Calculated properties

InAlO$_3$ (space group Cc) was studied in hybrid DFT (HSE06), where its calculated electronic band gap equals 3.92 eV.

the (11$\bar{2}$0) Hg$_3$SeTe$_2$ surface (space group P3m1) (6.8 Å film) was studied in hybrid DFT (HSE06), where its calculated electronic band gap equals 1.38 eV.

the (11$\bar{2}$0) ordered Cd$_{0.5}$Hg$_{0.5}$Te surface (space group P3m1) (4.6 Å film) was studied in hybrid DFT (HSE06), where its calculated electronic band gap equals 2.60 eV.

The (11-20) surface of Ga4AlSb5 (space group R3m) (6.5 Å film) was studied in PBE0 (remark: doubtful: the step to a band edge, which was taken from another method's bands, may not hold here), where its calculated electronic band gap equals 1.04 eV. When Al0.2Ga0.8Sb (alloy, F-43m) is measured, the band gap is 0.94 eV (300 K, cast ingot, p-type 8.6e17 to 2.8e18 cm-3, optical).

Within HSEsol, the (111) surface of diamond cubic Si (space group Fd-3m) (12.6 Å film, hydrogen-capped) is found to have a calculated electronic band gap of 1.55 eV. In experiments on bulk Si (cubic, Fd-3m), the band gap is 1.12 eV (298 K).

CaSn3Se4 (space group Pm-3m) was studied in DFT-PBE, where its calculated electronic band gap equals 0.00 eV.

the (100) HfWTe$_8$ surface (space group P422) (13.0 Å film) was studied in PW91, where its calculated electronic band gap equals 0.00 eV.

Within PBE+D3(BJ), HfZrSe4 (space group C2/m) (remark: doubtful: the gap is so narrow that the bands may be crossed or inverted) is found to have a calculated electronic band gap of 0.12 eV.

Mg$_5$ZnO$_6$ (space group Cmmm) was studied in hybrid DFT (HSE06), where its calculated electronic band gap equals 4.65 eV.

zinc blende GaP (space group F$\bar{4}$3m) was studied in DFT (LDA), where its calculated electronic band gap equals 1.44 eV. As measured, it has a band gap of 2.26 eV (zinc blende, indirect).

Within r2SCAN+D3(BJ), a nanosheet of GeSSe (space group P3m1) (2 layers) is found to have a calculated electronic band gap of 0.21 eV.

Within DFT (LDA), the (110) fcc In surface (9.8 Å film) is found to have a calculated electronic band gap of 0.00 eV. In the lab, bulk In (I4/mmm) shows a band gap of 0 eV (a metal, no gap).